Formula  Symmetry  Case  measured  Theory  Remark  Result
RhIr  P4/mmm  neutral rhodium vacancy defect, 32-atom cell  -  r2SCAN  -  mean outward shift of the defect site's first shell of neighbours -0.030 Å; largest shift of a host atom 0.034 Å
manganese pyroarsenate (Mn2As2O7)  C2/m  (110)-oriented surface, 5.2 Å film  -  BLYP+U  not the ground state  largest spin moment on one atom 4.617 μB
MoLa2MgO6  C2/m  gold-for-magnesium substitution, 1 in 4  -  HSEsol  -  density of states within about 0.4 eV of the Fermi level 0.071 states/eV per atom; spin polarisation near the Fermi level 100 %; net spin moment of the cell 7 μB; largest spin moment on one atom 1.091 μB
Ca2CrNbO6  P21/c  -  -  PBEsol  not the ground state  volume 11.3 Å³/atom
Ga4N3P (11-20)  R3m  6.7 Å film  -  r2SCAN+SOC  -  electron affinity 4.10 eV
Bi2ScSbSe6  Cm  isolated sheet, 2 layers  -  r2SCAN+D3(BJ)  -  calculated band gap 0.70 eV
Cu4Ge2SeSTe4  Cm  -  -  vdW-DF-cx  doubtful: it includes the strain energy of another functional's geometry  formation energy -0.02 eV/atom
Ga7N2P3As2  P1  neutral N interstitial, 28-atom cell  -  MS-PBEl  -  net spin moment of the cell 1 μB; largest spin moment on one atom 0.289 μB
ZnCsBr3 (001)  C2/m  17.4 Å film  -  PBEsol  -  ionization energy 6.23 eV
In2CS  P-4m2  -  -  HSE06  -  shear modulus (Hill average) 40.87 GPa; Young's modulus (Hill average) 106.3 GPa; elastic constant C11 167.1 GPa; elastic constant C12 29.76 GPa; elastic constant C13 67.82 GPa; elastic constant C33 132.9 GPa
BaSc4Al5  P4/mmm  -  -  BEEF-vdW  -  density of states within about 0.4 eV of the Fermi level 0.627 states/eV per atom
sodium aluminum hydride (NaAlH4)  I4_1/a  (101)-oriented surface, 9.0 Å film  -  WC  -  electron affinity 0.80 eV
magnesium orthotitanate (Mg2TiO4)  P4_122  -  a = 5.974, c = 8.414 Å (tetragonal qandilite, low-temperature form synthesized at 773 K)  HSE06  -  lattice constant a 5.970 Å; lattice constant c 8.387 Å
GaAg3Pd12  P4/mmm  copper-for-silver substitution (site 1 of 2), 1 in 6  -  optPBE-vdW  -  density of states within about 0.4 eV of the Fermi level 0.938 states/eV per atom
lithium platinate (Li2PtO3)  C2/m  (010)-oriented surface, 13.5 Å film  bulk Li2PtO3 (C2/m): band gap 2.3 eV (UV-visible reflectance)  r2SCAN  -  calculated band gap 0.00 eV
CoFeCaC2 (100)  I-4m2  10.2 Å film  -  LDA  -  density of states within about 0.2 eV of the Fermi level 0.500 states/eV per atom
Sc5Se4S  Immm  (010) surface, 10.7 Å film  -  r2SCAN  -  mean distance to the nearest neighbour 2.661 Å; distance between the film's outermost nuclei 8.832 Å; shortest distance between two atoms 2.549 Å
NiPtCo3Fe5 (110)  P4mm  3.8 Å film  -  HSE06  -  density of states within about 0.2 eV of the Fermi level 0.220 states/eV per atom; spin polarisation near the Fermi level -4.24 %; largest spin moment on one atom 3.507 μB
Mn5FeCo4  P4/mmm  (110) surface, 5.9 Å film  -  PBEsol  doubtful  work function 4.85 eV
As3Se4  R-3m  -  -  vdW-DF3-opt1  -  density of states within about 0.2 eV of the Fermi level 0.445 states/eV per atom
CoRhF6  R-3  (11-20) surface, 7.4 Å film  -  HISS  -  net magnetic moment 0.50 μB/atom
Ta2TiHfGe2 (100)  I4mm  3.8 Å film  -  PBEsol  -  surface energy 2.38 J/m2
L12 Pd3Ti  -  silver-for-palladium substitution, 1 in 24  -  PBEsol  doubtful  density of states within about 0.4 eV of the Fermi level 1.088 states/eV per atom
VMo3SeTe7  P3m1  neutral molybdenum vacancy defect (site 2 of 3), 36-atom cell  -  rev-vdW-DF2  doubtful: the moment doesn't fit the electron count, so bands are partly filled on this k-mesh  net spin moment of the cell 3.364 μB; largest spin moment on one atom 0.878 μB
θ-CuAl2  -  -  formation enthalpy -9.75 kcal/mol (298 K)  r2SCAN  -  formation energy -0.16 eV/atom
Na2KSb (110)  Fm-3m  13.6 Å film  Na2KSb (cubic, AlCu2Mn type, Fm-3m): band gap 1.0 eV (p-type)  vdW-DF-cx  -  calculated smallest direct gap 0.513 eV
Mn3Nb2Si  P6_3/mmc  -  -  LDA  -  calculated band gap 0.00 eV
Ca2GeS4  P2_1  neutral calcium vacancy defect (site 1 of 2), 28-atom cell  -  evGW@r2SCAN  -  calculated widest gap near the Fermi level 4.461 eV; calculated gap between filled and empty levels 4.461 eV
AlPdSrBa (11-20)  R3m  8.8 Å film  -  PBEsol  -  work function 2.87 eV
MgAg2GeTe4  I-42m  (100) surface, 6.3 Å film  -  PBEsol  -  electron affinity 4.01 eV
Sc5SeS4  R-3m  -  -  HSEsol  -  density of states within about 0.4 eV of the Fermi level 0.449 states/eV per atom
ZnLaAsN  P6_3mc  neutral nitrogen on the arsenic site, 32-atom cell, from the pure elements  -  PET-MAD-S 1.6 (machine-learned potential)  -  formation energy 2.10 eV